{"formula": "rhombohedral Ga2In3AsSb4", "sg": "No. 160", "xc": "PET-OMAD-S (machine-learned potential)", "lowest q = 0 optical phonon frequency ν_opt (minus sign if imaginary) [cm^-1]": 26.72}
{"formula": "monoclinic Al5Ni2Ti", "sg": "No. 8", "xc": "TM", "mean density of states in a window of roughly ±0.2 eV centred on E_F [states/eV per atom]": 0.450}
{"formula": "tetragonal Co4Pt4Ge", "sg": "No. 139", "xc": "HSE06 hybrid DFT", "remark": "doubtful: it includes the strain energy of another functional's geometry", "formation energy per atom [eV/atom]": -0.34}
{"formula": "orthorhombic gallium nitride", "sg": "No. 42", "xc": "rVV10", "V/N [A^3/atom]": 14.4, "lab value": "GaN (P63mc): volume 11.52 Å³/atom (diffraction)"}
{"formula": "tetragonal BiIn2Sb", "sg": "No. 115", "xc": "DFT (PBEsol)", "formation energy per atom [eV/atom]": 0.00}
{"formula": "Ti2SiC", "sg": "P63/mmc", "xc": "DFT (PBEsol)", "V/N [A^3/atom]": 12.6}
{"formula": "monoclinic ScYTe4", "sg": "No. 12", "xc": "DFT-LDA", "mean density of states in a window of roughly ±0.4 eV centred on E_F [states/eV per atom]": 0.387}
{"formula": "orthorhombic Zr2SrBaO6", "sg": "No. 38", "case": "+1% biaxial strain in the (100) plane", "xc": "DFT (PBEsol)", "V/N [A^3/atom]": 14.6}
{"formula": "C8O4Te2", "sg": "Pnnm", "xc": "HLE17", "electron effective mass m* [m0]": 2.04}
{"formula": "trigonal WScLaO6", "sg": "No. 149", "xc": "HSE06 hybrid DFT", "computed lowest direct bandgap [eV]": 4.913}
{"formula": "tetragonal AlGaIr2Mn2Ti2", "sg": "No. 115", "xc": "DFT-LDA", "remark": "without LO-TO splitting", "highest phonon wavenumber at q = 0 (without LO–TO splitting) [cm^-1]": 353}
{"formula": "LiCd2InSe4", "sg": "I-42m", "case": "+3% biaxial strain in the (001) plane", "xc": "PBE0", "computed lowest direct bandgap [eV]": 2.572}
{"formula": "monoclinic ordered NbMo2.5W2.5", "sg": "No. 13", "case": "+0.5% biaxial strain in the (001) plane", "xc": "CHGNet 0.3.0 (machine-learned potential)", "strain-induced change in total energy [meV atom⁻¹]": 0.498, "⟨σ_∥⟩ (tension positive) [GPa]": 1.035}
{"formula": "CSe2", "sg": "P42/mnm", "xc": "rVV10", "computed lowest direct bandgap [eV]": 1.973}
{"formula": "tetragonal CoIrCeSi2", "sg": "No. 119", "xc": "MACE-MPA-0 (machine-learned potential)", "remark": "without LO-TO splitting", "highest phonon wavenumber at q = 0 (without LO–TO splitting) [cm^-1]": 382}
{"formula": "monoclinic C2H8FN4O4P", "sg": "No. 9", "xc": "PET-MAD-S 1.6+D3(BJ) (machine-learned potential)", "lowest q = 0 optical phonon frequency ν_opt (minus sign if imaginary) [cm^-1]": 31.29}
{"formula": "rhombohedral B3Al5Sb7As", "sg": "No. 160", "xc": "PET-MAD-S 1.6+D3(BJ) (machine-learned potential)", "stiffness matrix element C44 [GPa]": 35.20, "Poisson's ratio (Voigt–Reuss–Hill average)": 0.261, "Vickers hardness (empirical model) [GPa]": 5.799, "longitudinal acoustic velocity (polycrystalline average) [km/s]": 4.997, "shear sound speed (polycrystalline) [km/s]": 2.844, "θ_D from the mean sound velocity [K]": 326.6}
{"formula": "tetragonal digallium pentatelluride", "sg": "No. 87", "xc": "GW (G₀W₀@HSE06)", "computed lowest direct bandgap [eV]": 1.954, "lab value": "Ga2Te5 (I4/m): smallest direct gap 1.36 eV (film, optical absorption corrected for scattering)"}
{"formula": "Sn2Pb3Se3Te2", "sg": "R-3m", "xc": "DFT (PBEsol)", "V/N [A^3/atom]": 29.4}
{"formula": "orthorhombic Ga2In3P2As3", "sg": "No. 44", "case": "-2.4% biaxial strain in the (010) plane", "xc": "HSE06 hybrid DFT", "remark": "doubtful: the cell may not be fully relaxed", "cell length b [Å]": 4.203}
{"formula": "rhombohedral Ni3Co6NbTi2", "sg": "No. 160", "xc": "DFT (PBEsol)", "formation energy per atom [eV/atom]": -0.32}
{"formula": "hexagonal Hf2CAs", "sg": "No. 194", "case": "-1% biaxial strain in the (0001) plane", "xc": "HSE06 hybrid DFT", "mean density of states in a window of roughly ±0.2 eV centred on E_F [states/eV per atom]": 0.389, "strain-induced change in total energy [meV atom⁻¹]": 3.285, "⟨σ_∥⟩ (tension positive) [GPa]": -3.373}
{"formula": "rhombohedral Pt9GdMg2", "sg": "No. 166", "xc": "PET-OMat-S (machine-learned potential)", "V/N [A^3/atom]": 18.0}
{"formula": "tetragonal Y6CdMgSi4", "sg": "No. 123", "case": "on the lattice of MgCdY6Al4", "xc": "HSE12", "computed energy band gap [eV]": 0.00}